formula  symmetry  system  lab value  theory  remark  result
Hf2Nb2C3  C2/m  -  -  DFT (r2SCAN)  -  bulk modulus 217 GPa
WBa$_{2}$O$_{3}$F$_{4}$  #9  -  -  DFT (r2SCAN)  -  density 6.15 g/cm³; energy above competing phases -21 meV/atom; cohesive energy 5.86 eV/atom
NiCs$_{2}$As$_{2}$ (130) surface  #63  spin polarization neglected  -  DFT (r2SCAN)  may be polar  surface energy 0.30 J/m²
Ruddlesden-Popper Ba2SnO4  I4/mmm  -  -  G0W0@r2SCAN  -  computed band gap by G0W0 4.80 eV
germanium  -  -  shear modulus 55 GPa (polycrystal, 298 K), Young's modulus 128 GPa  DFT (LDA)  -  shear modulus 51 GPa; Young's modulus 123 GPa
Ni$_{6}$Fe$_{3}$Mn  #11  -  -  DFT (r2SCAN)  -  shear modulus 88 GPa; Young's modulus 228 GPa
Cu2MgSnSe4  I-42m  -  -  the study of doping limits (r2SCAN, against HSE06's band edges)  -  p-type doping limit above the valence-band top 0.21 eV; n-type doping limit below the conduction-band bottom 0.25 eV; higher doping limit 0.25 eV
AlMg$_{14}$LiO$_{16}$  #123  -  -  DFT (r2SCAN)  -  net moment 0.00 μB per atom
Ga$_{4}$In$_{2}$O$_{9}$ (0001) surface  #165  -  -  DFT (PBEsol)  -  surface energy 1.05 J/m²
RuZr$_{2}$  #123  -  -  DFT (r2SCAN)  -  net moment 0.00 μB per atom
tellurium disulfide  #166  interstitial silver atom  -  a hydrogen-like model (on r2SCAN+rVV10's band mass)  a hydrogen-like estimate  defect's donor level, below the conduction-band bottom 0.00 eV
In$_{2}$Ag$_{2}$GeSe$_{6}$  #9  -  band gap 1.55 eV (300 K, optical absorption edge)  hybrid DFT (HSE06)  -  computed band gap 1.48 eV
GaCd$_{3}$Sr$_{2}$  #8  -  -  DFT (r2SCAN)  -  bulk modulus 39 GPa
Al$_{4}$Ba$_{7}$Ge$_{9}$ (130) surface  #42  -  -  DFT (r2SCAN)  -  work function 3.34 eV
CdMg$_{15}$Se$_{8}$S$_{8}$  #42  -  -  r2SCANh  -  energy of formation -1.53 eV per atom
GaN$_{3}$H$_{9}$F$_{3}$  #14  -  -  hybrid DFT (HSE06)  -  computed least direct gap 7.06 eV
Ni$_{7}$TaP$_{2}$ (118) surface  #139  spin polarization neglected  -  DFT (r2SCAN)  -  work function 4.97 eV
SnZnCu$_{2}$Te$_{2}$Se$_{2}$  #1  -  -  r2SCAN+rVV10  -  computed band gap 0.20 eV
Mg$_{4}$Bi$_{2}$O$_{9}$  #165  -  -  DFT (r2SCAN)  -  bulk modulus 141 GPa
Mg5In2  Ibam  -  -  DFT (r2SCAN)  -  energy of formation -0.12 eV per atom
FeBi$_{25}$O$_{39}$  #1  -  FeBi25O39 (I23): formation enthalpy -7701 kJ/mol (298.15 K, solution calorimetry)  r2SCAN+U  -  energy of formation -1.38 eV per atom
FeScGe  #189  -  -  DFT (r2SCAN)  -  mean energy of a set of vacancies 1.83 eV
PuPt  Cmcm  -  -  DFT (r2SCAN)  -  bulk modulus 102 GPa
AuBiTe  #12  -  -  r2SCAN+rVV10  -  shear modulus 17 GPa; Young's modulus 43 GPa